First-principles data

SrTeO3 (strontium tellurite) (P2_1/m, monoclinic); DFT (PBEsol); E_f -2.0 eV/atom
amakinite (H2FeO2); r2SCAN+rVV10; GH 34.71 GPa; Young's modulus E in the Hill approximation 87.85 GPa; elastic modulus C11 136.9 GPa; elastic modulus C12 55.80 GPa; elastic modulus C13 31.25 GPa; elastic modulus C33 80.52 GPa
α-trilithium hexahydroaluminate; DFT (PBEsol); conduction-band effective mass 0.64 m₀
ZnSnO3 (zinc tin trioxide) (R32, rhombohedral); DFT (PBEsol); D_calc 6.768 g cm⁻³; nearest-neighbor distance averaged over all atoms 2.029 Å; unit-cell parameter a 5.270 Å; c 14.21 Å; mean distance between the zinc site and the 6 closest atoms 2.146 Å
Hf2N2O (Cmc2_1, orthorhombic); DFT (PBE); average electronic part of the relative permittivity 4.229; directionally averaged long-wavelength refractive index 2.057
HfZr2TiO8 (Pm), -3% biaxial strain in the (001) plane; DFT (PBEsol); strain energy Es 5.171 meV/atom; average in-plane normal stress (+ tensile, − compressive) -1.148 GPa
NaLiBa6N2 (P-6m2), +1% biaxial strain in the (0001) plane; DFT (PBEsol); lattice strain Δd/d0 of the (0001) planes -0.082 %
Cu3SbSe4 (I-42m); DFT (r2SCAN); calculated energy gap 0.0 eV [experiment: band gap = 0.31 eV]
PtPbCSn (P3m1, trigonal); MACE-MPA-0 (machine-learned potential); E_f 0.5 eV/atom
NaReO4 (sodium rhenate(VII)) (I4_1/a, tetragonal), biaxially strained by +2.4% in the (001) plane; MACE-MPA-0 (machine-learned potential); cell volume per atom 16 Å3/atom
Ba4ZrO6 (R-3c, rhombohedral); DFT (PBEsol); unit-cell parameter a 10.34 Å; c 12.86 Å; D_calc 6.168 g cm⁻³; nearest-neighbor distance averaged over all atoms 2.357 Å
LaLuAl2O6 (R32, rhombohedral), biaxially strained by +2.4% in the (0001) plane; rSCAN; conduction-band effective mass 1.81 m₀
CuGaSSe (Cc, monoclinic); DFT (PBE); minimum distance from S to its nearest neighbors 2.292 Å; longest S bond length in the first coordination shell 2.347 Å
WMo (P21/m); DFT (PBE); unit-cell parameter a 2.747 Å; b-axis lattice constant 4.480 Å; c 5.263 Å; D_calc 14.57 g cm⁻³; nearest-neighbor distance averaged over all atoms 2.743 Å; angle β between the conventional lattice vectors a and c 100.0 degrees
EuNi2As2 (I4/mmm, tetragonal); SCAN; cell volume per atom 16 Å3/atom
Ti2PdAu (Pmm2); EAM (force field); cell volume per atom 17 Å3/atom
CPb3 (P-4m2, tetragonal); PET-MAD-S 1.6 (machine-learned potential); cell volume per atom 28 Å3/atom
SnSi2Ge3 (I-4m2, tetragonal); GFN1-xTB (tight binding); cell volume per atom 25 Å3/atom
normal spinel Mg2SnO4 (Fd-3m); MACE-MPA-0 (machine-learned potential); lowest ω_opt(Γ) (< 0 if imaginary) 140.2 cm⁻¹
LiAgTaNbO6 (R3, rhombohedral), uniaxially strained by +2% along [1-100], zero transverse strain; DFT (PBEsol) (remark: doubtful); conduction-band effective mass 1.11 m₀
Al4As3P (P-43m); PET-OMat-S+D3(BJ) (machine-learned potential); GH 40.99 GPa; Young's modulus E in the Hill approximation 104.2 GPa; elastic modulus C11 112.4 GPa; elastic modulus C12 57.87 GPa; elastic modulus C44 53.88 GPa; Poisson's ratio (Hill) 0.272
SiO2 (P6422), -1% uniaxial strain along [11-20]; PET-OMAD-S (machine-learned potential); strain energy Es 0.522 meV/atom; uniaxial stress σ (positive in tension) -1.188 GPa
α-plumbous oxide, biaxially strained by -1.5% in the (001) plane; PBE+D3(BJ); calculated direct gap Eg,dir 2.143 eV [experiment: unstrained PbO (P4/nmm): smallest direct gap = 2.84 eV (300 K, optical absorption)]
Mg5ZnO6 (P2/m), +2.25% shear strain between [001] and [100]; DFT (PBE); low-frequency dielectric constant 13